DFT results

K2HgSiTe4 in P4/nbm, P-42m order with 100% unlike pairs; HSE; calculated bandgap 1.44 eV
Zr2CrAg in #123; LAK; calculated bandgap 0.00 eV
β-Mn2V2O7 in #12, -2.4% biaxial (001) strain at constant perpendicular cell length; MN15 (remark: doubtful); calculated bandgap 4.17 eV [lab value: unstrained Mn2V2O7 (beta, monoclinic thortveitite-like, C2/m): band gap 1.75 eV (powder, UV-vis diffuse reflectance)]
CuAlTe2 in Pmm2; evGW0@PBEsol; calculated bandgap 1.52 eV [lab value: CuAlTe2 (I-42d): band gap 2.06 eV]
Lu3NbO7 in #62; DFT-LDA; calculated bandgap 2.80 eV [lab value: Lu3NbO7 (alloy, Fm-3m): band gap 3.8 eV (absorption edge in optical transmission)]
Fe3InSn2 in #191; PBEsol+DMFT (remark: not the ground state); calculated bandgap 0.00 eV
HfIr5Al4 in #123, [001] axis strained uniaxially by +2.25%; M06-SX; calculated bandgap 0.00 eV
Fe5Ir4 in #139, shear strain of +2.4% between the [110] and [001] directions; GGA-PBEsol (remark: not the ground state); calculated bandgap 0.00 eV
Fe3Co4Si in #139; PBEsol+SOC; calculated bandgap 0.00 eV
CoAgCu3 in #160, (0001) plane strained biaxially by -3%; vdW-DF-C09; calculated bandgap 0.00 eV
PtAg in #227; r2SCAN+SOC; calculated bandgap 0.00 eV
Cd4AtI7 in #8; rVV10; calculated bandgap 1.72 eV
VPt3Se6Te2 in #156; HSE06+D3(BJ); calculated bandgap 0.00 eV
AsSbSeTe2 in C2, at 1 GPa; GGA-PBEsol; calculated bandgap 0.00 eV
ordered Cd0.2Hg0.4Zn0.4Te in #160; AM05; calculated bandgap 0.00 eV
Pb5STe2Se2 in Imm2, +0.5% uniaxial strain along [010]; LAK; calculated bandgap 0.91 eV